r2SCAN with spin–orbit coupling predicts that hole carriers in Y3SbO7 (Cmcm, orthorhombic) has an absolute Seebeck coefficient S(T = 600 K) at doping level N = 1e+18 cm⁻³ of 668 uV/K, an absolute Seebeck coefficient S(T = 600 K) at doping level N = 1e+19 cm⁻³ of 470 uV/K, an absolute Seebeck coefficient S(T = 600 K) at doping level N = 1e+20 cm⁻³ of 276 uV/K and an absolute Seebeck coefficient S(T = 600 K) at doping level N = 1e+21 cm⁻³ of 110 uV/K.
r2SCAN with spin–orbit coupling predicts that hole carriers in Rb2As3 (Fmmm, orthorhombic) (remark: The undoped crystal's own electrons and holes change the coefficient by 10 μV/K or more up to 10¹⁸ per cm³ at 600 K and up to 10¹⁹ at 900 K, and the second set's often at heavier doping and lower temperature too. Those values hang on the gap, and on giving electrons and holes the same relaxation time. r2SCAN usually makes a gap too narrow. HSE06 gives these bands a gap of 0.93 eV) has an absolute Seebeck coefficient S(T = 300 K) at doping level N = 1e+18 cm⁻³ of 442 uV/K, an absolute Seebeck coefficient S(T = 300 K) at doping level N = 1e+19 cm⁻³ of 250 uV/K, an absolute Seebeck coefficient S(T = 300 K) at doping level N = 1e+20 cm⁻³ of 94 uV/K and an absolute Seebeck coefficient S(T = 300 K) at doping level N = 1e+21 cm⁻³ of 26 uV/K.
r²SCAN predicts that K3Tm(PO4)2 (P21/m, monoclinic) has an rms vibrational amplitude of potassium along a single axis at T = 298 K of 0.111 angstrom, an rms vibrational amplitude of thulium along a single axis at T = 298 K of 0.076 angstrom, an rms vibrational amplitude of phosphorus along a single axis at T = 298 K of 0.072 angstrom and an rms vibrational amplitude of oxygen along a single axis at T = 298 K of 0.102 angstrom.
r²SCAN gives Ag3P11 (Cm, monoclinic) (at 600 K) a κ_L ∥ a (within one 100 nm grain) of 0.95 W/(m K), a b-axis lattice thermal conductivity of a single 100 nm grain of 0.75 W/(m K) and a lattice thermal conductivity along the c axis within a single 100 nm grain of 0.63 W/(m K).
r²SCAN predicts that BiMnS2Cl (Pnma, orthorhombic) (remark: without LO-TO splitting) has a top zone-centre optical mode of 317 1/cm.
HSE06 with spin–orbit coupling predicts that holes in ScAlO3 perovskite (Pnma) has an absolute Seebeck coefficient S(T = 600 K) at doping level N = 1e+18 cm⁻³ of 680 uV/K, an absolute Seebeck coefficient S(T = 600 K) at doping level N = 1e+19 cm⁻³ of 482 uV/K, an absolute Seebeck coefficient S(T = 600 K) at doping level N = 1e+20 cm⁻³ of 289 uV/K and an absolute Seebeck coefficient S(T = 600 K) at doping level N = 1e+21 cm⁻³ of 132 uV/K.
r2SCAN+U predicts that La2MnGaO6 (P21/c) (at 300 K) has a frequency ω at which the normalized cumulative κ_L of 100 nm grains reaches 50% of 67 1/cm and a frequency ω at which the normalized cumulative κ_L of 100 nm grains reaches 90% of 344 1/cm.
In the lab, Eu2O3 (C2/m) shows a highest zone-centre phonon of 579 cm⁻¹ (single crystal, Raman scattering). r²SCAN predicts that B-type Eu2O3 (remark: without LO-TO splitting) has a top zone-centre optical mode of 511 1/cm.
HSE06 with spin–orbit coupling gives holes in InSnSbSe (R3m) an absolute Seebeck coefficient S(T = 300 K) at doping level N = 1e+18 cm⁻³ of 28 uV/K, an absolute Seebeck coefficient S(T = 300 K) at doping level N = 1e+19 cm⁻³ of 31 uV/K, an absolute Seebeck coefficient S(T = 300 K) at doping level N = 1e+20 cm⁻³ of 37 uV/K and an absolute Seebeck coefficient S(T = 300 K) at doping level N = 1e+21 cm⁻³ of 23 uV/K.
r2SCAN+rVV10 predicts that SrCaP2 (P-62m, hexagonal) has an average on-site force constant of Sr of 90 N/m, an average on-site force constant of Ca of 85 N/m and an average on-site force constant of P of 114 N/m.
r²SCAN predicts that Ba3GeO5 (P-43m) (remark: has imaginary modes) has a frequency of the most unstable phonon mode of -42 1/cm and a max. phonon frequency of 747 1/cm.
HSE06 with spin–orbit coupling predicts that hole carriers in CsNa2BO3 (Pmmn, orthorhombic) has a maximum PF/τ at 300 K of 20 ×10¹⁰ W/(m K² s), a maximum PF/τ at 600 K of 31 ×10¹⁰ W/(m K² s) and a maximum PF/τ at 900 K of 32 ×10¹⁰ W/(m K² s).
r2SCAN with spin–orbit coupling predicts that hole carriers in TlTmSe2 (R-3m, rhombohedral) has an absolute Seebeck coefficient S(T = 900 K) at doping level N = 1e+18 cm⁻³ of 489 uV/K, an absolute Seebeck coefficient S(T = 900 K) at doping level N = 1e+19 cm⁻³ of 296 uV/K and an absolute Seebeck coefficient S(T = 900 K) at doping level N = 1e+20 cm⁻³ of 128 uV/K.
HSE06 with spin–orbit coupling predicts that n-type conduction in K2Se3 (Cmc21, orthorhombic) has an absolute Seebeck coefficient S(T = 600 K) at doping level N = 1e+18 cm⁻³ of -566 uV/K, an absolute Seebeck coefficient S(T = 600 K) at doping level N = 1e+19 cm⁻³ of -369 uV/K, an absolute Seebeck coefficient S(T = 600 K) at doping level N = 1e+20 cm⁻³ of -181 uV/K and an absolute Seebeck coefficient S(T = 600 K) at doping level N = 1e+21 cm⁻³ of -37 uV/K.
r2SCAN with spin–orbit coupling predicts that beta-CdP2 (P43212, tetragonal) has an undoped conductivity σ along lattice vector a divided by scattering time τ at 900 K of 0.00052 ×10¹⁸ per Ω m s.
HSE06 with spin–orbit coupling predicts that Ca3Cu2Zn2P4 (P-3m1, trigonal) has an intrinsic σ/τ at 600 K of 0.018 ×10¹⁸ per Ω m s and an intrinsic σ/τ at 900 K of 0.26 ×10¹⁸ per Ω m s.